DFT results

* Cd3ZnS2Te2 [P3m1], at 4.5 GPa: HSE06 computed smallest valence-to-conduction band gap at the same k-point 1.033 eV
* Pb3O4 [Pbam]: r2SCANh computed smallest valence-to-conduction band gap at the same k-point 2.539 eV
* θ-Al2O3 [C2/m], -2% biaxial strain in the (001) plane: HSE06 computed smallest valence-to-conduction band gap at the same k-point 7.174 eV [measured: unstrained Al2O3 (α, R-3c): band gap = 8.8 eV (direct)]
* indium aluminum gallium sulfide (In2AlGaS4) [Cm], +1% biaxial strain in the (010) plane, other dimensions held: PBEsol computed smallest valence-to-conduction band gap at the same k-point 1.443 eV
* Al4P2AsSb [R3m]: PBEsol (remark: doubtful: the gap is so narrow that the bands may be crossed or inverted) computed smallest valence-to-conduction band gap at the same k-point 0.646 eV
* yttrium lutetium aluminum sulfide (Y2LuAlS6) [R3], on the lattice of Y2ScAlS6: DD-r2SCANH computed smallest valence-to-conduction band gap at the same k-point 3.896 eV
* titanium platinum silicide (TiPtSi) [F-43m], at 3 GPa: GLLB-SC computed smallest valence-to-conduction band gap at the same k-point 2.428 eV
* SiSe2 [P-3m1]: B3PW91 computed smallest valence-to-conduction band gap at the same k-point 2.285 eV
* Al5P3Se3 [Pmm2]: HSEsol computed smallest valence-to-conduction band gap at the same k-point 1.716 eV
* PbSnSSe [R3m], at 1 GPa: CAM-B3LYP (remark: doubtful: it relaxed to a cell whose proportions differ from the given one's by over 8%) computed smallest valence-to-conduction band gap at the same k-point 3.120 eV
* lanthanum yttrium lutetium oxide (LaY2LuO6) [P3m1]: HSE06 computed smallest valence-to-conduction band gap at the same k-point 5.743 eV
* thallium bismuth sulfide (TlBiS2) [R3m]: r2SCAN computed smallest valence-to-conduction band gap at the same k-point 0.933 eV [measured: TlBiS2 (R-3m): band gap = 0.4 eV]
* chalcopyrite CuInS2 [I-42d]: HSE06 computed smallest valence-to-conduction band gap at the same k-point 1.228 eV [measured: band gap = 1.5 eV (chalcopyrite)]
* AgTl3P2Se2 [P-4m2]: HSE06 (remark: doubtful: the run may have ended in a false, metastable or unconverged electronic or spin state) computed smallest valence-to-conduction band gap at the same k-point 0.152 eV
* SnGeSi [C2/m]: LDA (remark: doubtful: the gap is so narrow that the bands may be crossed or inverted) computed smallest valence-to-conduction band gap at the same k-point 0.467 eV
* lithium strontium phosphide (LiSrP) [R-3m]: evGW@r2SCAN computed smallest valence-to-conduction band gap at the same k-point 2.308 eV
* m-HfO2: HSE06 computed smallest valence-to-conduction band gap at the same k-point 5.742 eV [measured: smallest direct gap = 5.61 eV (monoclinic, powder, 300 K, diffuse reflectance)]
* LiIn2SbTe2 [I-4m2], -0.75% biaxial strain in the (110) plane: RS-DDH computed smallest valence-to-conduction band gap at the same k-point 1.066 eV
* smithsonite (ZnCO3), at 4.5 GPa: MVS computed smallest valence-to-conduction band gap at the same k-point 5.761 eV
* Sr3SiO [Imma]: N12-SX computed smallest valence-to-conduction band gap at the same k-point 0.520 eV [measured: Sr3SiO (Pnma): band gap = 0.84 eV (powder, diffuse reflectance)]
* orthorhombic SiS2: HSE06+D3 computed smallest valence-to-conduction band gap at the same k-point 4.507 eV
* Ba2LaTaO6 [C2/m], -3% biaxial strain in the (001) plane: MN12-SX computed smallest valence-to-conduction band gap at the same k-point 5.343 eV
* InGa5P5Sb [P3m1]: r2SCAN (remark: doubtful: the gap is so narrow that the bands may be crossed or inverted) computed smallest valence-to-conduction band gap at the same k-point 0.113 eV
* calcium titanium oxide (CaTiO3) [Imma], on the lattice of CaSnO3: HSE06 computed smallest valence-to-conduction band gap at the same k-point 3.461 eV [measured: unstrained CaTiO3 (orthorhombic perovskite, Pnma): smallest direct gap = 3.5 eV (Gamma-Gamma, approximate)]
* yttrium scandium gallium nitride (YScGa2N4) [P4mm], on the lattice of YScIn2N4: LDA (VWN) computed smallest valence-to-conduction band gap at the same k-point 0.295 eV
* ordered Mg0.5Zn0.5O [R3m]: DD-RSH-CAM computed smallest valence-to-conduction band gap at the same k-point 4.991 eV [measured: Mg0.5Zn0.5O (alloy, P63mc): band gap = 4.5 eV (film)]
* zirconium titanium platinum sulfide (ZrTiPtS6) [P3m1]: GW (G0W0@HSE06) computed smallest valence-to-conduction band gap at the same k-point 1.326 eV
* Na3AsS4 [Pmn21]: r2SCANh+SOC computed smallest valence-to-conduction band gap at the same k-point 3.409 eV
* tetragonal BaO2 [I4/mmm], -1.5% biaxial strain in the (110) plane: HSE06 computed smallest valence-to-conduction band gap at the same k-point 3.751 eV, strain energy 3.979 meV/atom, direction-averaged in-plane stress σip (positive for tension) -2.436 GPa
* AlInSi2S6 [Cm]: LDA computed smallest valence-to-conduction band gap at the same k-point 1.536 eV
* Cu2ZnGeSe3Te [Cm]: HSEsol (remark: doubtful) computed smallest valence-to-conduction band gap at the same k-point 0.709 eV
* cubic Hf3N4 [I-43d]: HSE06 computed smallest valence-to-conduction band gap at the same k-point 1.926 eV [measured: band gap = 1.8 eV (cubic Th3P4 type, nearly direct; spectroscopy combined with theory, soft X-ray spectroscopy)]